With PBEsol, we obtain for hexagonal Br3La (space group P63/m) an elastic constant C33 of 58.60 GPa, an elastic constant C44 of 24.65 GPa, a Poisson's ratio (Hill average) of 0.279, a longitudinal speed of sound in a polycrystal of 3.205 km/s, a transverse speed of sound in a polycrystal of 1.776 km/s and an elastic Debye temperature of 189.1 K.

Calculations on the lanthanum lutetium oxide LaLuO3 (space group P-6m2) with PBEsol yield a lattice constant a of 6.062 Å, a lattice constant c of 3.085 Å, a density of 6.119 g/cm³ and a mean distance to the nearest neighbour of 2.289 Å.

Calculations on the zirconium tungsten nitride ZrWN (space group P3m1) with LDA yield a calculated band gap of 0.00 eV.

Calculations on defect chalcopyrite CdGa2S4 with PBEsol yield a volume of 22.1 Å³ per atom. As measured, CdGa2S4 (I-4) has a volume of 22.37 Å³/atom (diffraction).

Calculations on alpha-Sn (space group Fd-3m) (+3% biaxial strain in the (001) plane) with PBE yield a volume of 38.0 Å³ per atom. Experimentally, unstrained Sn (Fd-3m) has a volume of 34.19 Å³/atom (diffraction).

Calculations on CdZnTe2 (space group P-4m2) with PET-OMAD-S (machine-learned potential) yield a bulk modulus of 43 GPa.

Calculations on α-Sc with PBE yield a volume of 24.7 Å³ per atom. Experimentally, Sc (P63/mmc) has a volume of 24.81 Å³/atom (diffraction).

Calculations on intermetallic ZrAg2Zn (space group Fm-3m) with LDA yield an elastic constant C44 of 57.25 GPa and a Poisson's ratio (Hill average) of 0.408.

With revPBE, we obtain for L12 AlZr3 a density of states within about 0.2 eV of the Fermi level of 0.767 states/eV per atom and a mean Fermi velocity of 3.126 10⁵ m/s.

Calculations on the magnesium titanium boride Mg3TiB8 (space group P6/mmm) with PBEsol yield a density of 3.145 g/cm³, a mean distance to the nearest neighbour of 1.989 Å, a lattice constant a of 6.110 Å, a lattice constant c of 3.385 Å, a mean distance from Mg to its 12 nearest neighbours of 2.446 Å and a mean distance from Ti to its 12 nearest neighbours of 2.441 Å.

With PBEsol, we obtain for the barium magnesium sulfide Ba3MgS4 (space group Pm-3m) a bulk modulus of 50 GPa.

Calculations on the yttrium tantalum oxide YTaO4 (space group I41/amd) with PBE yield a formation energy of -3.22 eV per atom. Experiment gives YTaO4 (M' monoclinic, P2/c) a formation enthalpy of -2067 kJ/mol (powder, 298 K, oxide melt solution calorimetry with literature oxide enthalpies).